Calculated properties

Task: estimate the r²SCAN result for Mg3RuO5 [Cm].
Answer: computed band-gap energy 0.00 eV

Task: estimate the r²SCAN+U+rVV10 result for monoclinic Bi2CuCoO6 [C2/c, monoclinic].
Answer: mean atomic volume 12.3 Å^3/atom

Task: estimate the r²SCAN result for the hexagonal CoPd3Ge2(10-10) surface [P-62m, hexagonal].
Answer: WF 4.68 eV

Q: What does HSE06 give for tetragonal AgGaS2?
A: The computed minimum vertical gap between the valence and conduction bands is 2.25 eV.
As measured, it has a band gap of 2.7 eV (77 K, photoluminescence excitation).